C6H10Cl2Cu2N2O2 (C2/c): theory against experiment

### Volume
| source | value | notes |
|---|---|---|
| lab | 11.85 Å³/atom | 100 K, diffraction |
| r2SCAN+rVV10 | 11.26 Å³/atom | calculated |